We ran TPSSh on AlGaInP$_{3}$ (#9) and found that its theoretical max. energy gap near E$_{F}$ is 2.183 eV and its theoretical electronic gap between occupied and empty levels is 2.183 eV.
When the CrTa$_{2}$ (001) surface (#139) (19.3 Å thick) is calculated with HISS (remark: doubtful: it includes the strain energy of another functional's geometry), the surface formation energy is 2.5 J m-2.
We ran LDA on the La$_{2}$SbTe$_{3}$ (100) surface (#129) (4.4 Å thick) (remark: doubtful: it includes the strain energy of another functional's geometry) and found that its surface formation energy is 0.7 J m-2.
When CrGe$_{2}$ (#62) is calculated with PBEsol, the formation energy is -0.1 eV/atom.
We ran r2SCAN on the (100) surface of W4Mn (I4/m) (3.4 Å film) and found that its mean NN distance is 2.470 Å, its slab thickness between the outermost nuclei is 2.131 Å and its shortest interatomic contact is 2.421 Å.
We ran r2SCAN on Al$_{Ge}$ in CuAuSrGe$_{2}$ (#119) (1 out of 10) and found that its substitution energy is 0.0 eV.
We ran PBEsol on Si substituting for As in rock-salt InAs (Fm-3m) (6.25% Si) and found that its density of states within about 0.4 eV of the Fermi energy is 0.543 states/eV per atom.
Experimentally, NiNa2O2 (Cmc21) has a = 2.82, b = 10.14, c = 8.28 Å (diffraction, on the paper's own axes). When NiNa$_{2}$O$_{2}$ (#36) is calculated with r2SCAN, the cell length a is 2.806 Å, the lattice parameter b is 10.02 Å and the c-axis length is 8.271 Å.